DFT results

According to SevenNet-0 (machine-learned potential), tetragonal AgAlCuZr [P4mm] has a lowest optical phonon at the zone centre (negative if imaginary) of 104.0 cm⁻¹.
At the PET-OMAD-S (machine-learned potential) level, tetragonal GePt2SiTi2 [P-4m2] shows an elastic constant C44 of 82.28 GPa, a Poisson's ratio (Hill average) of 0.328, a longitudinal speed of sound in a polycrystal of 5.096 km/s, a transverse speed of sound in a polycrystal of 2.581 km/s and an elastic Debye temperature of 335.4 K.
According to PBEsol, tetragonal AlN2Sc [P4/mmm] (uniaxially strained by +3.6% along [110]) has a bulk modulus of 206 GPa.
According to PBEsol, VNbCB [R3m] (on the lattice of VNbCN) has a resistivity from phonons at 300 K (in the basal plane) of 27.27 μΩ cm, a resistivity from phonons at 300 K (along c) of 25.39 μΩ cm, an electron-phonon coupling constant λ of 0.604 and an electrons' mean free path at 300 K of 4.566 nm.
According to PBEsol, ScNi [Pm-3m] has a density of states within about 0.2 eV of the Fermi level of 0.642 states/eV per atom and a mean Fermi velocity of 6.184 10⁵ m/s.
According to PBE, AsCNb2 MAX phase has a volume of 14 Å³ per atom.
According to r2SCAN, body-centered cubic V (+1% biaxial (001) strain at constant perpendicular cell length) has a density of states within about 0.2 eV of the Fermi level of 1.700 states/eV per atom, a mean Fermi velocity of 4.044 10⁵ m/s, a Drude plasma energy (mean over directions) of 8.020 eV, a Drude plasma energy (in the basal plane) of 7.994 eV, a Drude plasma energy (along c) of 8.072 eV and a resistivity times mean free path, ρλ (mean over directions) of 3.612 10⁻¹⁶ Ω m². Experiment gives unstrained V (Im-3m) a plasma energy of 5.16 eV (Drude fit by eye to infrared optical constants), a plasma energy of 5.29 eV (from infrared Drude fit, optical) and a plasma energy of 4.92 eV (from infrared Drude fit, optical).
According to PBE, ThCr2Si2-type Ir2LaSi2 has a volume of 18 Å³ per atom. When it is measured, the volume is 17.18 Å³/atom (diffraction).
At the PET-OMAD-S (machine-learned potential) level, AsGa (at 8 GPa) shows a shear modulus (Hill average) of 39.01 GPa, a Young's modulus (Hill average) of 103.7 GPa, an elastic constant C11 of 133.6 GPa, an elastic constant C12 of 85.41 GPa, an elastic constant C44 of 53.86 GPa and a Poisson's ratio (Hill average) of 0.330. In experiments on AsGa (F-43m) at ambient pressure, the shear modulus is 46.6 GPa, the Young's modulus is 119 GPa (single crystal) and the Poisson's ratio is 0.24. In experiments on AsGa (cubic, F-43m) at ambient pressure, the C44 is 59 GPa (single crystal, 298 K, adiabatic). In experiments on AsGa (zincblende, F-43m) at ambient pressure, the C11 is 122.1 GPa and the C12 is 53.8 GPa (300 K, recommended value).
According to MEAM (force field), NTi (uniaxial strain ∥ [111]: +2.4%, transverse dimensions constant) (remark: without LO-TO splitting) has a top optical phonon of 527 cm⁻¹.
At the HSE06@PBE level, antifluorite Li2S ((110)-plane biaxial strain: -1.5%) shows a computed smallest direct gap of 5.506 eV.
According to PBEsol+SOC, rhombohedral Sb (at 0.5 GPa) has a computed band gap of 0.0 eV. Experiment gives Sb (amorphous) at ambient pressure a band gap of 0.1 eV.
At the PET-OMAD-S (machine-learned potential) level, rhombohedral GaN2Sc [R-3m] ((0001)-plane biaxial strain: -1%) shows a volume of 10 Å³ per atom.
According to HSE06@PBE, chalcopyrite GaLiTe2 (at 0.5 GPa) has a computed band gap of 2.4 eV. In the lab, GaLiTe2 (chalcopyrite, I-42d) at ambient pressure shows a band gap of 2.31 eV.
According to PBEsol, trigonal CNTaTi [P3m1] has an elastic constant C13 of 149.9 GPa, an elastic constant C33 of 612.0 GPa, an elastic constant C44 of 109.5 GPa, a Drude plasma energy (mean over directions) of 4.065 eV, a Drude plasma energy (in the basal plane) of 3.392 eV and a Drude plasma energy (along c) of 5.154 eV.
According to r2SCAN, cubic Au5Sn [F-43m] has a volume of 20 Å³ per atom. In experiments on Au5Sn (R32), the volume is 17.88 Å³/atom (diffraction).
At the PBE level, zinc-blende BrLi shows a computed band gap of 4.9 eV. In experiments on BrLi (NaCl structure, Fm-3m), the band gap is 7.6 eV.
At the PET-OMat-S (machine-learned potential) level, InAuCuSb [P3m1] shows a lowest optical phonon at the zone centre (negative if imaginary) of 78.71 cm⁻¹.
According to PBE, hcp Cd (remark: doubtful) has a density of states within about 0.2 eV of the Fermi level of 0.224 states/eV per atom.
At the PBE level, w-BN [P63mc] shows a hole mass (harmonic mean over directions) of 0.694 m_e.
At the PBEsol level, CdTe ((001)-plane biaxial strain: +3.6%) shows a mean electron mass of 0.05 electron masses. In experiments on unstrained CdTe (F-43m), the electron mass is 0.106 m_e.
According to PBEsol, Nb has an electron-phonon coupling constant λ of 1.387 and an electrons' mean free path at 300 K of 2.748 nm. Experiment gives Nb (Im-3m) an electron–phonon coupling constant of 1.04 (bcc, tunnelling, proximity electron tunneling spectroscopy).
According to GLLB-SC, MgGeN2 [R-3m] has a computed band gap of 4.3 eV. Measurements on MgGeN2 (Pna21) find a band gap of 4.28 eV (film, optical transmittance).
At the PBEsol level, hexagonal NaPSr [P-62m] shows a density of 3.167 g/cm³, a mean distance to the nearest neighbour of 2.988 Å, a lattice constant a of 7.604 Å, a lattice constant c of 4.447 Å and a mean distance from the P site to its 9 nearest neighbours of 3.064 Å.